DFT results

AuYOSe (#67) / MACE-MPA-0 (machine-learned potential) / volume per atom 19.2 Å³/atom
Al₃InZn₂O₈ (#166) / r2SCAN meta-GGA / lowest ω_opt(Γ) (< 0 if imaginary) 140.6 cm-1 / mean κ_lat (T = 300 K) 18.75 W m-1 K-1 / phonon thermal conductivity κ_ph in the plane normal to c at 300 K 16.88 W m-1 K-1 / lattice thermal conductivity in the c direction at 300 K 22.48 W m-1 K-1 / average κ_L at 300 K (isotopically pure) 18.98 W m-1 K-1
CaSrN₄ (#5), ε_[010] = -1%, uniaxial / r2SCAN meta-GGA / cell length a 6.475 Å / lattice parameter b 3.989 Å / lattice parameter c 6.681 Å / crystal density 3.636 g cm⁻³ / nearest-neighbor distance averaged over all atoms 1.614 Å / shortest Ca nearest-neighbour distance 2.308 Å
AlSc₂K₃Sb₃H₃ (#146) / HSE06 hybrid DFT / C33 20.81 GPa / C44 9.77 GPa / ν_H 0.318 / longitudinal wave velocity of the polycrystalline aggregate 3.402 km s⁻¹ / polycrystalline shear wave velocity 1.759 km s⁻¹ / elastic Debye temperature θ_D 191.9 K
InWHf₂ (#123) / HSE06 hybrid DFT / heat of formation -0.16 eV atom⁻¹
SiSe₂ (silicon diselenide) (#122) / r2SCAN meta-GGA / volume per atom 26.4 Å³/atom [experimental value: SiSe2 (Ibam): volume = 28.28 Å³/atom (diffraction)]
Ga₃PtSr (#107) / PET-OMAD-S (machine-learned potential) / heat of formation -0.69 eV atom⁻¹
Al₃CuNiLiY₃ (#174) / PET-OMat-S (machine-learned potential) / C44 44.48 GPa / ν_H 0.312 / longitudinal wave velocity of the polycrystalline aggregate 4.824 km s⁻¹ / polycrystalline shear wave velocity 2.521 km s⁻¹ / elastic Debye temperature θ_D 311.9 K